DFT results

Y2C (R-3m), +3% uniaxial strain along [0001], other dimensions held by DFT (PBEsol) -> resistivity at 300 K 43.4 μΩ cm [experiment: unstrained Y2C (R-3m): resistivity = 446 μΩ cm (293 K)]
hexagonal AlSc2 (P6_3/mmc) by r2SCAN meta-GGA -> resistivity at 300 K 70.2 μΩ cm
face-centered cubic Ag by r2SCAN meta-GGA -> resistivity at 300 K 1.8 μΩ cm [experiment: resistivity = 1.61 μΩ cm (fcc, 298 K)]
PtAg (P4/mmm) by DFT (PBEsol) -> resistivity at 300 K 6.5 μΩ cm
Ru3Rh (P-6m2) by DFT (PBEsol) -> resistivity at 300 K 8.4 μΩ cm
rock-salt ScS, at 8 GPa by DFT (PBEsol) (remark: doubtful) -> resistivity at 300 K 18.5 μΩ cm [experiment: ScS (Fm-3m) at ambient pressure: resistivity = 20 μΩ cm (300 K)]
tetragonal TiWC2 (P-4m2) by DFT (PBEsol) -> resistivity at 300 K 26.3 μΩ cm
fluorite-type In2Au, -3% biaxial strain in the (001) plane by DFT (PBEsol) (remark: doubtful) -> resistivity at 300 K 6.9 μΩ cm [experiment: unstrained In2Au (Fm-3m): resistivity = 6.3 μΩ cm (273 K)]
hcp Lu, +1% biaxial strain in the (0001) plane by r2SCAN meta-GGA -> resistivity at 300 K 48.6 μΩ cm [experiment: unstrained Lu (hcp, P63/mmc): resistivity = 58.2 μΩ cm (298 K)]
hexagonal Mo2CGe (P-6m2) by DFT (PBEsol) -> resistivity at 300 K 21.1 μΩ cm
rock-salt SnAs, at 1.5 GPa by r2SCAN meta-GGA -> resistivity at 300 K 8.2 μΩ cm [experiment: SnAs (Fm-3m) at ambient pressure: resistivity = 50 μΩ cm (298 K)]
β-brass (CuZn) (Pm-3m), -1% biaxial strain in the (111) plane by DFT (PBEsol) -> resistivity at 300 K 4.3 μΩ cm [experiment: unstrained CuZn (Pm-3m): resistivity = 5 μΩ cm]